DFT results

LiNaSb2F12 (space group R-3m, no. 166) by DFT (PBE) → calculated minimum direct energy gap 4.744 eV
GeSc2Se4, freestanding sheet, under an in-plane biaxial strain of -0.75% by hybrid DFT (HSE06) → calculated minimum direct energy gap 1.311 eV
alpha-lithium nitride, (0001)-plane biaxial strain: +1% by hybrid DFT (HSE06) → calculated minimum direct energy gap 2.163 eV
Si3Ge3N8 (space group Pm, no. 6), (001)-plane biaxial strain: -1.2% by DFT (PBE) → calculated minimum direct energy gap 3.222 eV
LuScTa2Se8 (space group Cm), +3% biaxial strain in the (010) plane, other dimensions held by DFT (PBE) → calculated minimum direct energy gap 0.952 eV
PbMgGe2N4 (space group Cm, no. 8), 4 GPa by PBE0@PBE → calculated minimum direct energy gap 3.066 eV
Cs2Pb2Cl3Br3 (space group P4mm) by DFT (PBEsol) → calculated minimum direct energy gap 1.741 eV; vs observed: CsPbBr1.5Cl1.5 (alloy, Pnma): band gap 2.72 eV
ZnSiS3 (space group R3c), +1% uniaxial strain along [0001] by PBE+D3 → calculated minimum direct energy gap 0.408 eV